DFT results

rhombohedral RbSrCaO₆I (space group R3, No. 146) (pressure: 2.5 GPa) was studied in DFT-r2SCAN, where its volume per atom equals 15.6 Å^3/atom. Within DFT-r2SCAN, RbAlBrCl5 (space group P1) is found to have a volume per atom of 34.1 Å^3/atom. Within HSEsol, orthorhombic Al₄N₃As (space group Pmm2, No. 25) is found to have a volume per atom of 12.4 Å^3/atom. As measured, InAg3 (Pm-3m) has a volume of 17.79 Å³/atom (diffraction). InAg3 (space group Pmmm) was studied in DFT-r2SCAN, where its volume per atom equals 18.5 Å^3/atom. Mg3Ni2Cu (space group Cmmm) was studied in DFT-HSE06, where its volume per atom equals 14.4 Å^3/atom. rhombohedral Y₂CoNiSe₆ (yttrium cobalt nickel selenide) (space group R3̄, No. 148) was studied in DFT-HSE06, where its volume per atom equals 19.8 Å^3/atom. tetragonal Ti₂V₂GeSi (space group P4mm, No. 99) was studied in HISS, where its volume per atom equals 14.3 Å^3/atom. monoclinic HfSnSe₂Te₂ (space group C2/m, No. 12) was studied in HSE06+D3(BJ), where its volume per atom equals 27.0 Å^3/atom. Within rVV10, trigonal Zr₃S₄Te₂ (space group P3̄m1, No. 164) (pressure: 3 GPa) is found to have a volume per atom of 24.0 Å^3/atom. monoclinic MgHfSiO₅ (space group Cc, No. 9) (pressure: 8 GPa) was studied in DFT-r2SCAN, where its volume per atom equals 11.4 Å^3/atom. Within DFT-PBEsol, orthorhombic Cu₂CdHfSe₂Te₂ (space group Fmm2, No. 42) is found to have a volume per atom of 26.2 Å^3/atom. In the lab, unstrained NbNi3 (Pmmn) shows a volume of 12.32 Å³/atom (diffraction). delta-NbNi₃ (uniaxial strain ε = +2% along [010]) was studied in DFT-HSE06, where its volume per atom equals 12.0 Å^3/atom.